| crystal | symmetry | system | functional | atomic volume [Å³ per atom] | experiment |
|---|---|---|---|---|---|
| hexagonal VN | P6₃/mmc, hexagonal | -1% biaxial strain in the (0001) plane | DFT (r2SCAN) | 8.5 | unstrained VN (Fm-3m): volume 8.77 Å³/atom (diffraction) |